DFT results

| Formula | Space group | System | Functional | Remark | Result | observed |
|---|---|---|---|---|---|---|
| hexagonal CrSi2 | - | -1% uniaxial deformation along [0001] | HSE06 | - | computed Eg^dir 1.446 eV | unstrained CrSi2 (P6222): smallest direct gap 0.67 eV (optical absorption) |
| Cd6S5Te | R3 | - | HSE06 | - | computed Eg^dir 1.897 eV | - |
| Pb3CdSe2Te2 | R-3m | +1.5% biaxial strain in the (11-20) plane | HSE06 | - | computed Eg^dir 1.259 eV | - |
| K6Na6BiSb3 | Cm | - | HSE06 | - | computed Eg^dir 0.722 eV | - |
| Ca3MgMo4O16 | C2 | - | HSE06 | - | computed Eg^dir 4.206 eV | - |
| Be2SnPbAs4 | I-4 | P = 1 GPa | HSE12s | - | computed Eg^dir 0.859 eV | - |
| KTlZn2As2 | P-3m1 | - | HSE06 | - | computed Eg^dir 1.311 eV | - |
| Mg3Cd2ZnTe6 | P-4m2 | - | HSE12s | - | computed Eg^dir 2.394 eV | - |
| YTiTaO6 | P-31c | - | vdW-DF-cx | - | computed Eg^dir 3.423 eV | - |
| Rb3ReO4 | Imm2 | under uniaxial strain of +2.4% in the [001] direction, other dimensions fixed | PBEsol | - | computed Eg^dir 1.842 eV | - |
| K4Cd4As2BiSb | I4mm | -2.4% equibiaxial strain in (110) | HSE06 | - | computed Eg^dir 0.547 eV; E_strained − E_unstrained 6.764 meV/atom; average of the two in-plane principal stresses (tension taken as positive) -1.565 GPa | - |
| CaBeAsH | P3m1 | - | HSE06 | - | computed Eg^dir 3.058 eV; Hill-averaged shear modulus GH 55.11 GPa; Young's modulus (Voigt–Reuss–Hill average) 129.9 GPa; elastic constant C11 169.9 GPa; elastic constant C12 39.69 GPa; elastic constant C13 25.47 GPa | - |
| Be2Si2BiAs3 | C2 | - | PBEsol | - | computed Eg^dir 0.548 eV | - |
| brookite TiO2 | Pbca | +0.75% uniaxial deformation along [100] | HSE06 | - | computed Eg^dir 3.780 eV | unstrained TiO2 (brookite, Pbca): band gap 3.0 eV |
| Rb2SnH5F | I4mm | - | SOGGA11-X | - | computed Eg^dir 4.747 eV; median of the energy distribution of optical transitions 10.44 eV | - |
| cinnabar-type CdTe | - | +4.5% shear, axes [11-20] and [1-100] | HSE06 | - | computed Eg^dir 1.091 eV | unstrained CdTe (F-43m): band gap 1.5 eV (bulk) |
| tetragonal WO3 | P4/ncc | +0.75% uniaxial deformation along [001] | HSE06 | - | computed Eg^dir 2.201 eV; median of the energy distribution of optical transitions 5.921 eV | unstrained WO3 (P21/c): smallest direct gap 3.5 eV (direct optical gap, photoelectrochemical) |
| ZrMo2O8 | P-3m1 | +2% uniaxial deformation along [1-100] | vdW-DF-C09 | - | computed Eg^dir 3.188 eV | - |
| Cu4Sb4Se3STe4 | Pm | - | r²SCAN+D3(BJ) | - | computed Eg^dir 0.578 eV | - |
| CsInMo2O8 | P-3m1 | -1.2% uniaxial deformation along [11-20] | HSE06 | - | computed Eg^dir 5.801 eV; E_strained − E_unstrained 0.595 meV/atom; uniaxial tensile stress (negative in compression) -0.702 GPa | - |
| AsSb3S3Te3 | Pm | - | r²SCAN0 | - | computed Eg^dir 1.144 eV | - |
| LiLaNiSi | F-43m | - | B3LYP | - | computed Eg^dir 1.685 eV | - |
| C10H8Cl2F2N2Pt | P-1 | P = 1.5 GPa | optPBE-vdW | - | computed Eg^dir 2.237 eV | - |
| NaCaSbCl6 | P312 | - | HSE06 | - | computed Eg^dir 4.242 eV | - |
| Tl3SbBr6 | Fm-3m | - | WC | - | computed Eg^dir 0.418 eV | - |
| triclinic CaGe2O5 | - | - | PBEsol | - | computed Eg^dir 2.702 eV | - |
| rock-salt YN | Fm-3m | under uniaxial strain of +2% in the [001] direction, other dimensions fixed | HSE06 | - | computed Eg^dir 1.559 eV; E_strained − E_unstrained 5.609 meV/atom; uniaxial tensile stress (negative in compression) 5.923 GPa | unstrained YN (Fm-3m): smallest direct gap 1.45 eV (powder, optical absorption edge) |
| Sn3HfO8 | C222 | on the lattice of Sn3GeO8 | SG4 | - | computed Eg^dir 3.029 eV | - |
| SbGaO2Se | P4mm | -1.5% equibiaxial strain in (001) | HSE06 | - | computed Eg^dir 2.707 eV; median of the energy distribution of optical transitions 5.722 eV; E_strained − E_unstrained 6.140 meV/atom; average of the two in-plane principal stresses (tension taken as positive) -3.914 GPa | - |
| CdS | R3m | +1.5% uniaxial strain along [1-100] | HSE06 | - | computed Eg^dir 2.164 eV; E_strained − E_unstrained 0.695 meV/atom; uniaxial tensile stress (negative in compression) 0.801 GPa | unstrained CdS (wurtzite, P63mc): band gap 2.42 eV (at Γ) |
| RbYbSe2 | R-3m | -1% equibiaxial strain in (0001) | CAM-B3LYP | 4f levels left out | computed Eg^dir 6.194 eV | - |
| BaRhO6I | P312 | P = 5 GPa | HSE06 | doubtful: two programs disagree under PBEsol | computed Eg^dir 3.940 eV | - |